First-principles data

| Compound | Symmetry | System | Functional | Remark | Result | observed |
|---|---|---|---|---|---|---|
| Co1 In3 Ir2 | P-3m1, No. 164 | fixed CoNi$_2$In$_3$ cell | rVV10 | - | density of states within about 0.2 eV of the Fermi level 0.445 states/eV per atom; spin polarisation near the Fermi level 39.86 %; largest spin moment on one atom 0.816 μB; magnetocrystalline anisotropy (positive for an easy axis) 0.018 meV/atom; magnetocrystalline anisotropy per volume (positive for an easy axis) 0.183 MJ/m³; orbital moment of the most magnetic element 0.029 μB | - |
| C4 Mo1 Ti2 Zr1 | C2/m, No. 12 | - | r2SCAN+D3(BJ) | - | volume 10.7 Å³/atom | - |
| As2 Ga5 N1 P2 | R3m, No. 160 | - | DFT (r2SCAN) | - | volume 19.4 Å³/atom | - |
| carbon dioxide | Cmce, No. 64 | at p = 2 GPa | rVV10 | without LO-TO splitting | highest zone-center phonon frequency 2304 cm-1 | CO2 (alpha-CO2 (cubic), Pa-3): highest zone-centre phonon = 2344 cm⁻¹ (film, 65 K, infrared transmission spectroscopy) |
| 3R-tantalum disulfide | - | (0001) in-plane biaxial strain of +1%, no out-of-plane cell relaxation | r2SCAN+rVV10 | - | density of states within about 0.2 eV of the Fermi level 0.770 states/eV per atom; mean Fermi velocity 2.608 10⁵ m/s | - |
| Au1 Ba4 Co1 | C2/m, No. 12 | - | MACE-MPA-0 (machine-learned potential) | - | shear modulus (Hill average) 5.67 GPa; Young's modulus (Hill average) 14.65 GPa; Poisson's ratio (Hill average) 0.291; longitudinal speed of sound in a polycrystal 2.020 km/s; transverse speed of sound in a polycrystal 1.096 km/s; elastic Debye temperature 100.8 K | - |
| Ga2 Mn2 Si1 | P-3m1, No. 164 | under biaxial strain of -3% in the (0001) plane | WC | - | net magnetic moment 0.68 μB/atom | - |
| Fe1 Pd1 | Pm-3m, No. 221 | - | MACE-MPA-0 (machine-learned potential) | not the ground state | formation energy 0.06 eV/atom | - |
| Cr1 Nb1 O3 | R-3, No. 148 | - | RPA@r2SCAN | doubtful: it includes the strain energy of another functional's geometry | formation energy -2.25 eV/atom | - |
| PtSSe | R-3m | R-3m order with 25% unlike pairs | r2SCAN+D3(BJ) | - | volume 20.2 Å³/atom | - |
| Al5SiS4 | I4/m | - | DFT-LDA | - | volume 16.6 Å³/atom | - |
| Ag1 Au4 Ga1 | Cmmm, No. 65 | - | DFT (PBEsol) | - | volume 16.8 Å³/atom | - |
| zinc selenide | R3m, No. 160 | under biaxial strain of +0.5% in the (0001) plane | hybrid DFT (HSE06) | - | volume 23.3 Å³/atom | unstrained ZnSe (F-43m): volume = 22.76 Å³/atom (diffraction) |
| Cu2 Hg2 S3 Te1 | Cm, No. 8 | - | SCAN | - | density of states within about 0.2 eV of the Fermi level 0.520 states/eV per atom | - |
| Ge5 Pb2 Sn7 | Cm, No. 8 | - | AM05 | doubtful: it includes the strain energy of another functional's geometry | formation energy 0.10 eV/atom | - |
| Ca2 N3 V2 | C2/m, No. 12 | - | DFT (PBEsol) | - | mean distance from the V site to its 4 nearest neighbours 1.937 Å | - |